With PET-OMat-S (machine-learned potential), we obtain for rhombohedral Al2CTe (space group R3m) (remark: without LO-TO splitting) a top optical phonon of 672 cm-1.
Calculations on AlB2-type ScB2 (space group P6/mmm) (-1.5% uniaxial strain along [1-100]) with DFT (PBEsol) (remark: without LO-TO splitting) yield a top optical phonon of 820 cm-1.
Calculations on orthorhombic RhCu (space group Pmma) with DFT (PBE) (remark: without LO-TO splitting) yield a top optical phonon of 241 cm-1.
Calculations on tetragonal ZrTiCo2As2 (space group P-4m2) with DFT-LDA (remark: without LO-TO splitting) yield a top optical phonon of 305 cm-1.
With PBE+D3(BJ), we obtain for hexagonal ordered Ge0.5Si0.5C (space group P-6m2) (-1% strain applied along the [0001] axis) (remark: without LO-TO splitting) a top optical phonon of 922 cm-1.
Calculations on niccolite (nickel arsenide) (-3% equibiaxial strain in (0001), other strain components zero) with DFT (PBE) (remark: without LO-TO splitting) yield a top optical phonon of 294 cm-1.
With PET-MAD-S 1.6 (machine-learned potential), we obtain for tetragonal LaYPt4Si4 (space group P4mm) (remark: without LO-TO splitting) a top optical phonon of 368 cm-1.
With DFT-LDA, we obtain for In2AlN2As (space group Imm2) (remark: without LO-TO splitting) a top optical phonon of 669 cm-1.
With SevenNet-l3i5 (machine-learned potential), we obtain for tetragonal BaMo2As2 (space group I4/mmm) (remark: without LO-TO splitting) a top optical phonon of 229 cm-1.
With DFT (PBEsol), we obtain for rhombohedral BaSnTe2 (space group R-3m) (remark: without LO-TO splitting) a top optical phonon of 117 cm-1.
With DFT (PBEsol), we obtain for hexagonal HfWN2 (space group P-6m2) (remark: without LO-TO splitting) a top optical phonon of 591 cm-1.
With DFT (PBE), we obtain for cubic LuAu2In (space group Fm-3m) (remark: without LO-TO splitting) a top optical phonon of 110 cm-1.
With PET-MAD-S 1.6 (machine-learned potential), we obtain for Ti2V2Si3Ge (space group Pmm2) (remark: without LO-TO splitting) a top optical phonon of 432 cm-1.
Calculations on hexagonal AgAlO2 (silver aluminum oxide) (space group P63/mmc) with DFT (PBEsol) (remark: without LO-TO splitting) yield a top optical phonon of 782 cm-1. In experiments on AgAlO2 (3-layer polytype, R-3m), the highest zone-centre phonon is 711 cm⁻¹ (powder, Raman).
Calculations on SrTiO3 (space group Amm2) (on the lattice of BaTiO3) with DFT (PBE) (remark: without LO-TO splitting) yield a top optical phonon of 566 cm-1. Measurements on unstrained SrTiO3 (cubic perovskite, Pm-3m) find a highest zone-centre phonon of 546 cm⁻¹ (earlier experimental reports).
With revPBE+D3, we obtain for cuprite (dicopper oxide) (+2.4% equibiaxial strain in (111), other strain components zero) (remark: without LO-TO splitting) a top optical phonon of 572 cm-1. In the lab, unstrained Cu2O (Pn-3m) shows a highest zone-centre phonon of 637 cm⁻¹ (Γ4- (Γ15-) mode).